First-principles data

When AlIn5P4Sb2 (P3m1) is calculated with DFT-LDA, the formation energy is -0.17 eV per atom.

We ran optPBE-vdW on ZrPdCu (I4mm) and found that its volume is 16.8 Å³ per atom.

When zinc silicon nitride (I-42d) is calculated with PET-MAD-S 1.6 (machine-learned potential), the elastic constant C44 is 176.8 GPa, the Poisson's ratio (Hill average) is 0.253, the longitudinal speed of sound in a polycrystal is 8.626 km/s, the transverse speed of sound in a polycrystal is 4.958 km/s and the elastic Debye temperature is 755.2 K.

We ran MACE-MPA-0 (machine-learned potential) on InB4NAs4 (R3m) (+2.4% biaxial strain in the (10-10) plane) and found that its volume is 14.9 Å³ per atom.

We ran DFT (PBEsol) on ZnMgNa2As2 (P-4m2) and found that its mean electron effective mass is 0.07 electron masses.

We ran HSE06 hybrid DFT on LuIn2AuO6 (P-1) and found that its lowest optical phonon at the zone centre (negative if imaginary) is 46.71 cm⁻¹.

When Nb2FeBa3O9 (P-3m1) is calculated with MACE-MPA-0 (machine-learned potential), the bulk modulus is 117 GPa.

When Ni4TiMg (F-43m) is calculated with MACE-MPA-0 (machine-learned potential), the shear modulus (Hill average) is 68.49 GPa, the Young's modulus (Hill average) is 179.1 GPa, the elastic constant C11 is 224.8 GPa, the elastic constant C12 is 120.2 GPa, the elastic constant C44 is 82.04 GPa and the Poisson's ratio (Hill average) is 0.307.

We ran DFT (PBEsol) on cubic perovskite rubidium magnesium trichloride (biaxially strained by -0.5% in the (110) plane) and found that its lowest optical phonon at the zone centre (negative if imaginary) is 66.75 cm⁻¹, its mean electronic relative permittivity is 2.922 and its long-wavelength refractive index (mean over directions) is 1.709.

When ZnWSe4 (C2/c) (at 3 GPa) is calculated with rVV10, the longest distance from Se to its first shell of neighbours is 2.737 Å and the change in volume is -9.075 %.

When CuAu (I41/amd) is calculated with OFR2, the computed band gap is 0.00 eV.

When Al5As3Sb2 (R3m) is calculated with MS0 (remark: doubtful), the mean electron effective mass is 0.35 electron masses.

We ran r2SCAN meta-GGA on AgCsS (P-6m2) and found that its mean electron effective mass is 0.15 electron masses.

We ran PBE0 on Hg4BeSe5 (I-4) (biaxially strained by +2% in the (001) plane) and found that its computed band gap is 1.08 eV.

When Nb2CSb (P63/mmc) (same cell size and shape as Hf2CSb) is calculated with SCAN, the density of states within about 0.2 eV of the Fermi level is 0.707 states/eV per atom.

When V3CN2 (Immm) is calculated with DFT-LDA (remark: doubtful: it includes the strain energy of another functional's geometry), the formation energy is -1.12 eV per atom.

When Ni2VSi2 (I4/mmm) (same cell size and shape as TaNi2Si2) is calculated with PBEsol+DMFT, the largest lasting moment of a d shell in the paramagnet is 0.821 μB, the largest instantaneous moment of a d shell is 2.124 μB and the mass enhancement of the quasiparticles is 1.685.

We ran SG4 on In9ZrHf2 (Fmmm) and found that its volume is 21.6 Å³ per atom.

When InTlFr2Br6 (Fm-3m) is calculated with r2SCAN meta-GGA, the mean electronic relative permittivity is 3.670, the long-wavelength refractive index (mean over directions) is 1.916 and the birefringence (extraordinary less ordinary index) is 0.000.

When Ag4V3 (P6/mmm) is calculated with DFT-LDA, the formation energy is 0.25 eV per atom.

We ran DFT (PBEsol) on CaMgS2 (P4/mmm) (+3.6% biaxial strain in the (001) plane) and found that its computed smallest direct gap is 2.026 eV.

When CuMgF4 (P21/c) is calculated with r2SCAN meta-GGA, the formation energy is -2.82 eV per atom.

When InAgZr2 (Pmm2) is calculated with HSE06 hybrid DFT (remark: doubtful: it includes the strain energy of another functional's geometry), the formation energy is -0.16 eV per atom.

When A15 SnV3 is calculated with PBEsol+SOC, the density of states within about 0.2 eV of the Fermi level is 1.641 states/eV per atom.

We ran HSE06 hybrid DFT on SnAu4Pd (C2/m) and found that its computed band gap is 0.00 eV.

We ran HSE06 hybrid DFT on PtTa (Pmma) and found that its computed band gap is 0.00 eV. As measured, PtTa (phase not stated) has a band gap of 0 eV (a metal, no gap).

We ran PET-OMAD-S (machine-learned potential) on dilithium oxide (Pnma) (biaxially strained by +2.4% in the (001) plane) and found that its volume is 7.8 Å³ per atom. When unstrained Li2O (Fm-3m) is measured, the volume is 8.23 Å³/atom (diffraction).

When Cu2ZnSiSe2Te2 (Fmm2) (+1% uniaxial strain along [001]) is calculated with r2SCAN meta-GGA, the longest distance from Cu to its first shell of neighbours is 2.550 Å and the mean transverse strain is -0.359 %.

We ran r2SCAN meta-GGA on Pt2SrBaO6 (Amm2) and found that its formation energy is -1.66 eV per atom.

When Ni2CdCa2 (Immm) is calculated with HSE06 hybrid DFT, the volume is 20.9 Å³ per atom.

We ran r2SCAN meta-GGA on Al4NP3 (Amm2) (at p = 8 GPa) and found that its lowest optical phonon at the zone centre (negative if imaginary) is 93.52 cm⁻¹.

When Ga2In3AsSb4 (R3m) (-1.5% axial strain in the [0001] direction) is calculated with HSE06 hybrid DFT, the volume is 31.0 Å³ per atom.